Q: What does CHGNet 0.3.0 (machine-learned potential) give for Al₂B₃N₅ [R3m]?
A: The volume per atom is 7.7 Å³ per atom.

Task: estimate the DFT-PBEsol result for CdO₃Zn₂ [Imm2] (-0.75% (001) biaxial strain).
Answer: strain energy 0.360 meV/atom and direction-averaged in-plane stress σip (positive for tension) -0.588 GPa

Measurements on unstrained GaP (F-43m) find a band gap of 2.26 eV (approximate).
Task: estimate the DFT-HSE06 result for GaP [R3̄m] (+0.5% (112̄0) biaxial strain).
Answer: theoretical Eg 1.41 eV

Task: estimate the DFT-PBEsol result for C₂FeMg₂Ni₄Rh [I4/mmm].
Answer: volume per atom 11.0 Å³ per atom

Task: estimate the MACE-MPA-0 (machine-learned potential) result for AlGa₃In₄N₈ [P4̄] (+3% (001) biaxial strain).
Answer: volume per atom 13.8 Å³ per atom

Task: estimate the PET-OMAD-S (machine-learned potential) result for B2 AlSc [Pm3̄m] (+4.5% (111) biaxial strain).
Answer: softest optical mode frequency at q = 0 (negative if unstable) 237.8 cm⁻¹

Q: What does DFT-PBE give for S₃SnSr [R3m] (remark: doubtful: it includes the strain energy of another functional's geometry)?
A: The formation energy per atom is -0.75 eV atom⁻¹.

In the lab, unstrained O3RuSr (Pnma) shows a volume of 12.08 Å³/atom (diffraction).
Task: estimate the DFT-r2SCAN result for O₃RuSr [I4/mcm] (+0.5% (110) biaxial strain).
Answer: volume per atom 12.3 Å³ per atom

Q: What does DFT-PBEsol give for MgNa₂Sn [P6₃/mmc] (-1% [0001] uniaxial strain)?
A: The strain energy is 0.474 meV/atom and the longitudinal stress in uniaxial tension (+) or compression (−) is -0.419 GPa.

Task: estimate the MACE-MPA-0 (machine-learned potential) result for ZrVAl6 [P4/mmm] (+2.25% shear strain between [110] and [001]).
Answer: strain energy 1.985 meV/atom and tangential stress 1.785 GPa

Q: What does DFT-PBEsol give for cubic SrSnO3 [Pm-3m] (+2% uniaxial strain along [001])?
A: The mean electronic dielectric constant ε∞ is 4.612 and the long-wavelength index of refraction (isotropic average) is 2.147.

Q: What does PET-OMAD-S+D3(BJ) (machine-learned potential) give for Al₂GaInN₄ [P6̄m2] (at p = 2 GPa)?
A: The volume per atom is 11.2 Å³ per atom.

Q: What does DFT-PBE give for a two-dimensional (2D) nanosheet of ClINi?
A: The maximum local spin moment is 1.337 Bohr magnetons.

Task: estimate the MACE-MPA-0+D3(BJ) (machine-learned potential) result for AsGa₂P [P3m1] (+2.4% (0001) biaxial strain) (remark: without LO-TO splitting).
Answer: highest optical phonon frequency at Γ 329 cm⁻¹

Task: estimate the GFN1-xTB (tight binding) result for wurtzite InN (-0.8% (0001) biaxial strain).
Answer: strain energy 0.927 meV/atom and direction-averaged in-plane stress σip (positive for tension) -1.062 GPa

Q: What does DFT-PBE give for AsIn₃NP [P3m1] (+3% (0001) biaxial strain)?
A: The length of lattice vector a is 4.165 Å, the c is 9.887 Å, the mass per unit volume is 5.191 g/cm3, the mean nearest-neighbour distance is 2.429 Å, the minimum first-shell distance around In is 2.188 Å and the longest In bond length in the first coordination shell is 2.677 Å.

Task: estimate the DFT-PBEsol result for Al₅CuPt₂ [Pm] (+3% (010) biaxial strain).
Answer: density of states N(E) averaged over approximately EF ± 0.2 eV 0.308 states/eV per atom, strain energy 5.027 meV/atom and direction-averaged in-plane stress σip (positive for tension) 2.546 GPa

Q: What does DFT-PBE give for In₆NP₃Sb₂ [P3m1] (-1.6% [11̄00] uniaxial strain)?
A: The volume per atom is 27.5 Å³ per atom.

Task: estimate the DFT-PBEsol result for Ca₂O₆TiZr [P4mm].
Answer: theoretical minimum direct energy gap 3.021 eV

As measured, BP (F-43m) has an electronic permittivity of 7.8 (300 K) and a refractive index of 3.1 (at 589 nm).
Q: What does DFT-PBE give for zincblende BP [F4̄3m]?
A: The mean electronic dielectric constant ε∞ is 9.115, the long-wavelength index of refraction (isotropic average) is 3.019 and the Δn (ne − no) is 0.000.

Q: What does DFT-PBEsol give for Ge₄LaLuRu₆ [P6/mmm] (at p = 3 GPa)?
A: The volume per atom is 16.5 Å³ per atom.

Q: What does MACE-MPA-0 (machine-learned potential) give for As₃BGa₂ [P3m1] (+1% (0001) biaxial strain)?
A: The softest optical mode frequency at q = 0 (negative if unstable) is 58.50 cm⁻¹.

Task: estimate the MACE-MPA-0 (machine-learned potential) result for Ba₂O₆TiZr [P4/mmm] (+2% [110] uniaxial strain).
Answer: strain energy 4.017 meV/atom and longitudinal stress in uniaxial tension (+) or compression (−) 4.499 GPa

Task: estimate the DFT-PBEsol result for CdSeTeZn [P3m1] (+1.6% [112̄0] uniaxial strain).
Answer: strain energy 1.122 meV/atom and longitudinal stress in uniaxial tension (+) or compression (−) 0.825 GPa